Simulation summary

zinc blende Si0.5Ge0.5, (001) in-plane biaxial strain of -2.4%, no out-of-plane cell relaxation
functional: GFN1-xTB (tight binding)
lowest optical phonon at the zone centre (negative if imaginary): 362.3 cm⁻¹

GaAl2BN4 [I-42m]
functional: PET-MAD-S 1.6+D3(BJ) (machine-learned potential)
bulk modulus: 228 GPa

B2 MgY [Pm-3m], +1.6% uniaxial strain parallel to [110]
functional: AM05
density of states within about 0.2 eV of the Fermi level: 1.242 states/eV per atom
mean Fermi velocity: 2.902 10⁵ m/s
Drude plasma energy (mean over directions): 3.835 eV
resistivity times mean free path, ρλ (mean over directions): 11.30 10⁻¹⁶ Ω m²
energy relative to the unstrained cell: 1.174 meV/atom
uniaxial stress, positive in tension: 0.936 GPa

ordered In0.5Ga0.5As0.5P1.5 [P3m1]
functional: PET-OMAD-S (machine-learned potential)
lowest optical phonon at the zone centre (negative if imaginary): 58.30 cm⁻¹

rhodium phosphide Rh2P [Fm-3m]
functional: PBEsol
resistivity at 300 K: 4 μΩ cm

fluorite CaF2
functional: PBEsol
lattice constant a: 5.427 Å
density: 3.245 g/cm³
mean distance to the nearest neighbour: 2.350 Å
shortest distance from Ca to its first shell of neighbours: 2.350 Å
longest distance from Ca to its first shell of neighbours: 2.350 Å
expt.: a = 5.46 Å (fluorite, 298 K), density 3.2 g/cm³ (fluorite, colorless)

sodium tantalum nitride NaTaN2 [R-3m]
functional: PBEsol
elastic constant C33: 203.0 GPa
elastic constant C44: 54.35 GPa
Poisson's ratio (Hill average): 0.213
longitudinal speed of sound in a polycrystal: 5.845 km/s
transverse speed of sound in a polycrystal: 3.531 km/s
elastic Debye temperature: 511.0 K

MgO [Fm-3m], -3.6% biaxial strain in the (111) plane
functional: SevenNet-0+D3(BJ) (machine-learned potential)
volume: 9 Å³ per atom
expt.: unstrained MgO (Fm-3m): volume 9.34 Å³/atom (diffraction)

ordered Hf0.25Zr0.75N [P4/mmm]
functional: SevenNet-0 (machine-learned potential)
bulk modulus: 267 GPa

diamond cubic Sn
functional: PET-OMAD-S (machine-learned potential)
remark: without LO-TO splitting
highest zone-center phonon frequency: 183 cm⁻¹
expt.: Sn (alpha-Sn, diamond structure, Fd-3m): highest zone-centre phonon 197 cm⁻¹ (film, Raman spectroscopy)

TiWAl2 intermetallic [P4/mmm], keeping the TiCuAl2 lattice
functional: PBEsol
remark: doubtful
mean Fermi velocity: 3.262 10⁵ m/s

LaNi2P2 [I4/mmm]
functional: PBEsol
resistivity times mean free path, ρλ (along c): 12.47 10⁻¹⁶ Ω m²

BN [P-6m2]
functional: LDA
remark: doubtful: the k-points may have missed a band edge, or a crossing of bands
mean electron effective mass: 0.81 electron masses

titanium aluminum germanide Ti3AlGe [Pm-3m]
functional: r2SCAN
formation energy: 0.2 eV per atom

NiSi3P4 [I-42m], -1% biaxial strain in the (001) plane
functional: PET-MAD-S 1.6+D3(BJ) (machine-learned potential)
energy relative to the unstrained cell: 1.457 meV/atom
mean in-plane stress, positive in tension: -1.400 GPa

fcc Pd, +1.5% equibiaxial strain in (001)
functional: r2SCAN
resistivity times mean free path, ρλ (in the basal plane): 4.354 10⁻¹⁶ Ω m²
resistivity times mean free path, ρλ (along c): 4.468 10⁻¹⁶ Ω m²
energy relative to the unstrained cell: 1.596 meV/atom
mean in-plane stress, positive in tension: 0.989 GPa